MACE-MPA-0 (machine-learned potential) predicts that rhombohedral Cs$_2$FeO$_6$Se$_2$ (R$\bar{3}$m) has a G$_H$ of 11.02 GPa, an E$_{VRH}$ of 29.58 GPa, an elastic stiffness coefficient c$_{11}$ of 80.35 GPa, an elastic stiffness coefficient c$_{12}$ of 59.53 GPa, an elastic stiffness coefficient c$_{13}$ of 17.27 GPa and an elastic stiffness coefficient c$_{33}$ of 21.66 GPa.
SOGGA11 predicts that tetragonal Ag$_5$Zn$_3$ (P4/mmm) has a volume of 17 Å3/atom.
DFT (r2SCAN) predicts that tetragonal PtS$_4$Sn (P$\bar{4}$m2) has a calculated min. direct gap of 1.827 eV.
r²SCAN+rVV10 gives hexagonal tantalum diboride (+3.6% shear deformation between [0001] and [11$\bar{2}$0]) a D(E) averaged from about 0.2 eV below to about 0.2 eV above E$_F$ of 0.315 states/eV per atom, an average band velocity magnitude at E$_F$ of 9.068 10⁵ m/s, a strain energy per atom of 8.315 meV per atom and a shear stress σ$_s$ of 8.024 GPa.
DFT (r2SCAN) predicts that trigonal La$_2$LuO$_9$Y$_3$ (P3m1) has an E$_{form}$ of -3.8 eV/atom.
MACE-MPA-0 (machine-learned potential) predicts that tetragonal Gd$_3$HfO (P$\bar{4}$m2) has an E$_{form}$ of -1.1 eV/atom.
hybrid DFT (HSE06) predicts that NaCrS2 (P-3m1) (on the lattice of NaCrSe2) has a calculated bandgap of 2.2 eV.
DFT-PBEsol gives tetragonal Co$_4$GaMg$_3$ (P4/mmm) a D(E) averaged from about 0.2 eV below to about 0.2 eV above E$_F$ of 1.176 states/eV per atom, a spin polarization around the Fermi energy of -58.30 %, a G$_H$ of 64.12 GPa, an E$_{VRH}$ of 162.3 GPa, an elastic stiffness coefficient c$_{11}$ of 171.9 GPa and an elastic stiffness coefficient c$_{12}$ of 99.96 GPa.
DFT-PBEsol gives Fe2Rh3Pt2Ni (Pmm2) a spin polarization around the Fermi energy of 5.82 % and a largest single-site spin moment (m$_{max}$) of 2.451 μB.
DFT-PBEsol gives hexagonal Sc$_2$Te (P6$_3$mc) a D(E) averaged from about 0.2 eV below to about 0.2 eV above E$_F$ of 1.369 states/eV per atom.
DFT-PBEsol predicts that orthorhombic BaO$_6$PdPt$_2$ (Cmmm) has a D(E) averaged from about 0.2 eV below to about 0.2 eV above E$_F$ of 0.296 states/eV per atom, a G$_H$ of 50.97 GPa, an E$_{VRH}$ of 139.9 GPa, a Poisson's ratio (Hill) of 0.372, a longitudinal acoustic velocity (polycrystalline average) of 5.153 km/s and a transverse wave speed c$_T$ in a polycrystalline solid of 2.323 km/s.
hybrid DFT (HSE06) predicts that Hg3ZnS4 (P-43m) (P-43m order) has a lattice parameter a of 5.800 Å, a theoretical density of 6.769 g cm⁻³ and an average nearest-neighbour interatomic distance of 2.443 Å.
LAK predicts that orthorhombic AuCs$_3$Ge$_4$ (Pmmn) (uniaxial strain ∥ [010]: -1.5%) (remark: doubtful) has a hole effective mass m$_h$* harmonically averaged over directions of 0.553 mₑ.
PBEsol+DMFT predicts that tetragonal LaNiRhSbSn (P4/nmm) has a maximum long-time d-shell magnetic moment in the paramagnetic phase of 0.152 μB, a maximum equal-time d-shell moment of 1.177 μB and a quasiparticle mass enhancement 1/Z of 1.157.
HSE06+D3(BJ) gives orthorhombic C$_{13}$H$_9$NSe (P2$_1$2$_1$2$_1$) (at 2 gigapascals) a volume of 9 Å3/atom. In experiments on C13H9NSe (P212121) at ambient pressure, the volume is 10.91 Å³/atom (163 K, diffraction).
HSE06+D3 gives triclinic C$_6$H$_{12}$Se$_2$ (P$\bar{1}$) (remark: doubtful) a hole effective mass m$_h$* harmonically averaged over directions of 4.739 mₑ.
HISS predicts that tetragonal iridium oxide (P4$_2$/mnm) has a volume of 10 Å3/atom. In experiments on IrO2 (P42/mnm), the volume is 10.68 Å³/atom (diffraction).
DFT (LDA) gives SnSeS (P4/mbm) a D(E) averaged from about 0.4 eV below to about 0.4 eV above E$_F$ of 0.139 states/eV per atom.
PET-OMat-S (machine-learned potential) gives AgLiWO4 (I-4) a volume of 17 Å3/atom.
PET-OMat-S (machine-learned potential) gives monoclinic GeNi$_5$ (C2/m) a bulk modulus K of 189 GPa.
rVV10 predicts that C6H4ClP3 (P-1) has an E$_{form}$ of 0.1 eV/atom.
HSEsol+SOC predicts that Rb3ClBr2 (P-3m1) has a calculated bandgap of 5.3 eV.
rev-vdW-DF2 predicts that rhombohedral Ge$_6$SnTe$_8$ (R$\bar{3}$) has a volume of 30 Å3/atom.
GW (G0W0@r²SCAN) predicts that Ti3Ni3PtSb4 (Cm) (on the lattice of Ti3Ni3PtBi4) has a calculated min. direct gap of 1.077 eV.